Simulation summary

Task: estimate the HSE result for L10 TaIr.
Answer: calculated bandgap energy 0.00 eV

Q: What does GGA-PBEsol give for monoclinic Mg$_2$YLuAu$_4$Zn$_4$ [#10] ((1+1) SL)?
A: The ΔH$_f$ is -0.56 eV atom⁻¹.

Task: estimate the GGA-PBEsol result for trigonal BaInSnH [#156].
Answer: ΔH$_f$ -0.51 eV atom⁻¹

Task: estimate the DFT-LDA result for tetragonal TaVPd [#99] ((1+1) SL).
Answer: density of states within about 0.4 eV of the Fermi energy 0.958 states/eV per atom

Q: What does r²SCAN give for orthorhombic LaCuZn$_2$Ge [#44]?
A: The D$_{calc}$ is 7.213 g/cc, the avg. NN distance r$_{NN}$ is 2.643 Å, the lattice parameter along the a axis is 4.206 Å, the cell length b is 4.259 Å, the lattice constant c is 10.43 Å and the mean nearest-neighbour (NN) distance of germanium for a coordination number of 5 is 2.520 Å.

Task: estimate the optB86b-vdW result for tetragonal VPt$_4$ [#87].
Answer: calculated bandgap energy 0.00 eV

Task: estimate the GGA-PBEsol result for orthorhombic ordered Ta$_{0.5}$Nb$_{0.5}$N [#25] ((2+2) SL).
Answer: volume 11.2 A^3/atom

Task: estimate the GGA-PBEsol result for monoclinic ordered In$_{0.75}$Ga$_{0.25}$Te$_{0.25}$Se$_{0.25}$S$_{0.5}$ [#6] ((3+3) SL).
Answer: m$_e$* 0.26 m0

Q: What does r²SCAN give for InAl2GaAsPSb2 [P1] (1 + 1 superlattice)?
A: The calculated bandgap energy is 1.27 eV.

Task: estimate the GGA-PBEsol result for tetragonal Fe$_2$Co$_2$Al$_3$Si [#99] ((2+2) SL).
Answer: D$_{calc}$ 6.358 g/cc, avg. NN distance r$_{NN}$ 2.401 Å, lattice parameter along the a axis 2.802 Å, lattice constant c 11.26 Å, mean nearest-neighbour (NN) distance of iron for a coordination number of 8 2.425 Å and mean nearest-neighbour (NN) distance of cobalt for a coordination number of 8 2.438 Å

Q: What does GGA-PBEsol give for tetragonal Rb$_2$CaMgSb$_2$ [#115]?
A: The volume is 36.3 A^3/atom.

Q: What does GGA-PBEsol give for tetragonal Ta$_4$WRu$_3$ [#123]?
A: The stiffness matrix element C33 is 412.2 GPa, the stiffness matrix element C44 is 93.94 GPa, the Γ-point frequency of the computational cell's topmost phonon branch is 203.3 cm^-1 and the ν$_{VRH}$ is 0.383.

Q: What does HSE give for tetragonal ordered InSe$_{0.5}$S$_{0.5}$ [#123] ((3+3) SL)?
A: The density of states within about 0.4 eV of the Fermi energy is 0.387 states/eV per atom.

Q: What does PET-MAD-S 1.6 (machine-learned potential) give for orthorhombic ordered In$_2$Te$_{0.5}$S$_{0.5}$ [#38]?
A: The Γ-point frequency of the computational cell's topmost phonon branch is 135.2 cm^-1.

Q: What does HSE give for cubic Nb$_3$Tl [#223] (remark: doubtful: it includes the strain energy of another functional's geometry)?
A: The ΔH$_f$ is 0.12 eV atom⁻¹.

Task: estimate the r²SCAN result for tetragonal ordered Sr$_{0.5}$Ca$_{0.5}$TiO$_3$ [#123] ((1+1) SL).
Answer: threshold energy for strong absorption (10 per micrometer) 3.127 eV, R at 589 nm 18.69 %, index of refraction n for 589 nm light 2.523, extinction coefficient k at 589 nm 0.000 and index of refraction n for 193 nm light 1.688

Task: estimate the r²SCAN result for CsCl-type RhGa.
Answer: volume 13.6 A^3/atom
In experiments on it, the volume is 13.55 Å³/atom (diffraction).

Q: What does HSE06+D3(BJ) give for a 2D form of Ti$_2$PSe$_2$ (two monolayers stacked with a 180° twist, selenium above phosphorus)?
A: The calculated bandgap energy is 0.00 eV.

Task: estimate the GGA-PBEsol result for tetragonal TiNbMoRu$_4$Ag [#123] ((1+1) SL).
Answer: volume 14.8 A^3/atom

Task: estimate the PET-OMat-S (machine-learned potential) result for tetragonal TaNi$_3$Al$_2$ [#123].
Answer: volume 12.8 A^3/atom

Q: What does GGA-PBEsol give for orthorhombic IrGe [#62]?
A: The ΔH$_f$ is -0.33 eV atom⁻¹.
Experiment gives it a formation enthalpy of -66.2 kJ/mol (by direct synthesis calorimetry).

Q: What does rVV10 give for rhombohedral ZrSe$_2$ (zirconium diselenide) [#160]?
A: The volume is 25.9 A^3/atom.

Task: estimate the HSE result for B4 magnesium sulfide.
Answer: m$_e$* 0.27 m0

Q: What does DFT-LDA give for orthorhombic NbIrCo$_2$ [#40]?
A: The calculated bandgap energy is 0.00 eV.